Calculated properties

Task: estimate the rev-vdW-DF2 result for rhombohedral LaZnPTe (#166).
Answer: cell volume per atom 27.5 Å^3/atom

Task: estimate the r²SCAN result for orthorhombic NbNiSi3 (#65).
Answer: cell volume per atom 14.2 Å^3/atom

Q: What does HSE06+D3(BJ) give for triclinic C18H8B2N4O4 (#2) (at 2 gigapascals)?
A: The cell volume per atom is 10.0 Å^3/atom.
In experiments on C18H8B2N4O4 (P-1) at ambient pressure, the volume is 11.64 Å³/atom (173 K, diffraction).

Task: estimate the HSE result for monoclinic CaCdNb4O12 (#12) (under uniaxial strain of -1.5% in the [010] direction).
Answer: cell volume per atom 13.0 Å^3/atom